MgSiN2 (P-6m2), keeping the MgGeN2 lattice; PBE+D3(BJ) (remark: doubtful); mean density of states in a window of roughly ±0.2 eV centred on EF 0.038 states/eV per atom
beta-NiAl; PBEsol (remark: without LO-TO splitting); top zone-centre optical mode 303 cm^-1
Cd2SSe (P3m1), -0.5% isotropic strain within the (0001) plane; PBE+D4; calculated VBM–CBM gap 0.58 eV
Mn3FeNi4 (P4/mmm); PBEsol; net spin moment 2.03 Bohr magnetons per atom
SnGe6Si3 (Cm), -1.2% strain applied along the [100] axis; MACE-MPA-0 (machine-learned potential); volume per atom 23.2 Å³/atom
SiGe (Pmma); PBEsol; volume per atom 21.3 Å³/atom
MgZn5O6 (P-3m1), uniaxially strained by -3% along [11-20], zero transverse strain; PBE; average electron effective mass 0.21 m₀
ScP (P63/mmc); PBE; calculated VBM–CBM gap 0.00 eV; vs experiment: ScP (Fm-3m): band gap 1.1 eV (p to d gap)
wurtzite InP (P63mc); GW (G₀W₀@PBE); calculated VBM–CBM gap 0.96 eV; vs experiment: InP (P63mc): band gap 1.42 eV (nanostructure, 300 K, photoluminescence)
NaTiSSe (Pmm2); PBEsol; net spin moment 0.23 Bohr magnetons per atom
PtCuAl2 (P2/m), +3% isotropic strain within the (001) plane; MACE-MPA-0 (machine-learned potential); volume per atom 14.8 Å³/atom
Co2PtNi (P4/mmm); PBEsol; calculated VBM–CBM gap 0.00 eV
LaCrO2S (P4/mmm), keeping the LaTiO2S lattice; PBEsol; net spin moment 0.59 Bohr magnetons per atom
ZrWAlC (P-3m1), P3m1 order with 17% unlike pairs; SevenNet-l3i5 (machine-learned potential); enthalpy of formation -0.30 eV/atom
Zn2SSe (P3m1); revPBE+D3; calculated VBM–CBM gap 1.72 eV
V3Ge (Pm-3n), keeping the V3Sn lattice; PBEsol; mean density of states in a window of roughly ±0.2 eV centred on EF 1.552 states/eV per atom
InAl2BSb4 (P3m1); r2SCAN; calculated density 4.927 g/cm^3; average nearest-neighbor distance ⟨dNN⟩ 2.563 Å; unit-cell parameter a 4.262 Å; unit cell dimension c 14.28 Å; mean first-shell distance ⟨R⟩ for the Sb site 2.622 Å
Na3HI2 (P4/mmm); PBE+D3(BJ); lowest optical phonon frequency at Γ (imaginary shown as negative) -142.4 cm^-1
vacancy-ordered double perovskite Cs2PtBr6 (Fm-3m); PBEsol (remark: doubtful); static dielectric constant κ 6.5
WNbSi4 (I41/amd); MACE-MPA-0 (machine-learned potential); volume per atom 13.9 Å³/atom
L10 NiFe; PBE; mean density of states in a window of roughly ±0.2 eV centred on EF 0.633 states/eV per atom; mean Fermi speed 4.852 10⁵ m/s; spin polarisation near the Fermi level -51.35 %; max. atomic spin moment ms 2.827 Bohr magnetons; vs experiment: Fe0.5Ni0.5 (alloy, Fm-3m): ordered moment 2.54 μB (single crystal, for Fe, 300 K, disordered, neutron scattering)
nickeline (NiAs), -1% isotropic strain within the (10-10) plane; PET-OMat-S (machine-learned potential); total energy per atom referenced to zero strain 1.604 meV atom⁻¹; ⟨σ∥⟩ (tension positive) -1.775 GPa
InGaN2 (P-4m2), -3% biaxial strain in the (001) plane; SevenNet-0 (machine-learned potential) (remark: without LO-TO splitting); top zone-centre optical mode 615 cm^-1
Pb2TiZrO6 (Fm-3m); WC; calculated smallest direct gap 2.429 eV